DFT results

SiSn (P6$_3$mc, No. 186), (0001)-plane biaxial strain: +1%
functional: HSE06
calculated electronic band gap: 0.76 eV

CaFAt (P4/nmm, No. 129)
functional: HSEsol
calculated electronic band gap: 3.77 eV

Ba4N2FI (R-3m), on the lattice of Ba4N2FBr
functional: r²SCAN
calculated electronic band gap: 1.13 eV

HfTa2Pt2S10 (C2/m), -1.5% biaxial strain in the (100) plane
functional: HSE06+D3(BJ)
calculated electronic band gap: 0.00 eV

Nb$_4$B$_2$SnTe (P$\bar{6}$m2, No. 187), -1.2% uniaxial strain parallel to [11$\bar{2}$0]
functional: HSE06
calculated electronic band gap: 0.00 eV

MgAu2F8 (C2/m), -4.5% biaxial strain in the (001) plane, other dimensions held
functional: TASK
calculated electronic band gap: 2.45 eV

SrPb$_3$S$_4$ (Cmmm, No. 65)
functional: HSE06
calculated electronic band gap: 1.28 eV

Mg2Cd3S4Se (Imm2), on the lattice of Mg2Zn3S4Se
functional: PBEsol+U
calculated electronic band gap: 1.95 eV

GaAl$_2$N$_3$ (Immm, No. 71), biaxially strained by +1.5% in the (010) plane, cell otherwise fixed
functional: evGW0@r²SCAN
calculated electronic band gap: 4.27 eV
expt.: GaAl2N3 (alloy, P63mc): band gap = 4.87 eV (film, optical transmittance and reflectance)

AlSbO$_4$ (Cmmm, No. 65)
functional: r²SCAN0
calculated electronic band gap: 4.95 eV

PdInNiSn$_2$ (P3m1, No. 156)
functional: HISS
calculated electronic band gap: 0.00 eV

InGaSSe (R3m)
functional: optB88-vdW
calculated electronic band gap: 0.56 eV

IrPSe (P213)
functional: HSEsol+SOC
calculated electronic band gap: 2.11 eV

WNi$_2$Au (P4/mmm, No. 123), in the unit cell of WNi$_2$Cu
functional: HSE06
calculated electronic band gap: 0.00 eV

AlNi2Cu3 (P6/mmm)
functional: HSE06
calculated electronic band gap: 0.00 eV

Pb$_3$STe$_2$ (P$\bar{3}$m1, No. 164)
functional: r²SCAN
calculated electronic band gap: 0.91 eV

MgCuZn$_2$O$_4$ (Pmm2, No. 25)
functional: LDA
calculated electronic band gap: 0.00 eV

LiBiF$_6$ (P312, No. 149)
functional: HISS
calculated electronic band gap: 6.59 eV

Pb$_3$ZnSTe$_3$ (R3m, No. 160)
functional: PBEsol
calculated electronic band gap: 0.68 eV

Na$_5$CuSb$_2$ (R$\bar{3}$m, No. 166)
functional: evGW0@r²SCAN
calculated electronic band gap: 1.05 eV

NbSn3S8 (P-3m1), at 1 GPa
functional: HISS
calculated electronic band gap: 0.00 eV

CsAgTe (P4/nmm, No. 129)
functional: HSE06
calculated electronic band gap: 1.72 eV

In4BiSb2Se (I-42m), +2% biaxial strain in the (100) plane
functional: LDA
calculated electronic band gap: 0.00 eV

AgRu$_7$ (P4/mmm, No. 123), in the unit cell of AgCu$_7$
functional: HSE06
calculated electronic band gap: 0.00 eV